Computed values

Ag3SbO4 (P4122) was studied in SevenNet-0 (machine-learned potential), where its mean atomic volume equals 14.6 Å3/atom.
BaS3 (barium trisulfide) (Aea2) was studied in DFT (PBEsol), where its mean atomic volume equals 27.0 Å3/atom. Measurements on BaS3 (P21212) find a volume of 24.16 Å³/atom (diffraction).
Y3Sn4 (Cmcm) was studied in PET-MAD-S 1.6 (machine-learned potential), where its mean atomic volume equals 27.4 Å3/atom.
Co3ZnGa2 (P4/mmm) was studied in HSE06 hybrid DFT, where its mean atomic volume equals 11.5 Å3/atom.
YRh4Ga2Al (R-3m) was studied in MACE-MPA-0 (machine-learned potential), where its mean atomic volume equals 15.3 Å3/atom.
In6HgTe4 (P-1) was studied in r2SCAN meta-GGA, where its mean atomic volume equals 31.3 Å3/atom.
Within PET-OMAD-S (machine-learned potential), Ir2Bi2TeS (P21) is found to have a mean atomic volume of 21.4 Å3/atom.
Within optB88-vdW, Pd2TeSeO6 (Cm) is found to have a mean atomic volume of 14.7 Å3/atom.
Bi4Se2S (C2/m) was studied in GFN1-xTB (tight binding), where its mean atomic volume equals 26.5 Å3/atom.
Within DFT (PBEsol), La8PtAu2 (C2/m) is found to have a mean atomic volume of 28.9 Å3/atom.
HfSe2I2 (P-1) was studied in r²SCAN+D3(BJ), where its mean atomic volume equals 32.0 Å3/atom.
Pb4Si4Ge3C5 (Imm2) was studied in vdW-DF2, where its mean atomic volume equals 21.3 Å3/atom.
Within EAM (force field), Co4Fe4Pd3PtNi4 (C2/m) is found to have a mean atomic volume of 12.1 Å3/atom.
Sr2Ag2Ga (C2/c) was studied in PET-MAD-S 1.6 (machine-learned potential), where its mean atomic volume equals 26.7 Å3/atom.
Within DFT (PBEsol), Co2Ni4Cu3Pt (C2) is found to have a mean atomic volume of 11.2 Å3/atom.
Within HSE06+D3, In3Al3S2Te4 (Cm) is found to have a mean atomic volume of 31.5 Å3/atom.